{"formula": "BaNiTe2O8", "sg": "R-3", "xc": "PBE0", "largest local magnetic moment (spin contribution) [μB]": 1.726, "median energy of optical excitations [eV]": 10.75}
{"formula": "BaMn2F6", "sg": "P-31m", "xc": "PBEsol+U", "largest local magnetic moment (spin contribution) [μB]": 4.675}
{"formula": "orthorhombic FePSe", "sg": "Immm", "case": "on the lattice of TiPSe", "xc": "DFT-HSE06", "largest local magnetic moment (spin contribution) [μB]": 3.217}
{"formula": "tetragonal Rb2MoBr5I", "sg": "I4mm", "xc": "mBEEF", "largest local magnetic moment (spin contribution) [μB]": 1.779}
{"formula": "orthorhombic nickel selenite", "sg": "Pnma", "case": "-4.5% biaxial strain in the (001) plane", "experimental value": "unstrained NiSeO3 (perovskite, Pnma): ordered moment 2.11 μB (for Ni, 2.3 K, neutron powder diffraction)", "xc": "TM", "remark": "not the ground state", "largest local magnetic moment (spin contribution) [μB]": 1.650}
{"formula": "rhombohedral La6IrO12", "sg": "R-3", "case": "+2% biaxial strain in the (0001) plane", "xc": "DFT-PBEsol", "largest local magnetic moment (spin contribution) [μB]": 1.533, "median energy of optical excitations [eV]": 5.963, "strain energy Es [meV/atom]": 8.029, "average of the two in-plane principal stresses (tension taken as positive) [GPa]": 4.160}
{"formula": "tetragonal K3CrO8", "sg": "I-42m", "xc": "DFT-r2SCAN", "largest local magnetic moment (spin contribution) [μB]": 1.309}
{"formula": "monoclinic C14H24CoN2O15As4", "sg": "C2/c", "case": "on the lattice of C14H24CoN2O15P4", "xc": "DFT-HSE06", "remark": "doubtful: the run may have ended in a false, metastable or unconverged electronic or spin state", "largest local magnetic moment (spin contribution) [μB]": 0.904}
{"formula": "orthorhombic lanthanum ferrite", "sg": "Pnma", "experimental value": "ordered moment 4.6 μB (orthorhombic perovskite, for Fe)", "xc": "MS-B86bl", "largest local magnetic moment (spin contribution) [μB]": 0.926}
{"formula": "cubic Mn4Ir3PtSn4", "sg": "P-43m", "case": "spins up-up-down-down", "xc": "BLYP", "largest local magnetic moment (spin contribution) [μB]": 3.466, "average DOS within approximately ±0.4 eV of the Fermi level [states/eV per atom]": 0.699}
{"formula": "trigonal PbMnWO6", "sg": "P312", "case": "spins up-down-up-down", "xc": "DFT-PBEsol", "largest local magnetic moment (spin contribution) [μB]": 2.678, "energy relative to the ferromagnetically initialized state [meV per Mn atom]": -4.796}
{"formula": "monoclinic CrPt3S8", "sg": "C2/m", "xc": "HSE12s", "largest local magnetic moment (spin contribution) [μB]": 3.046}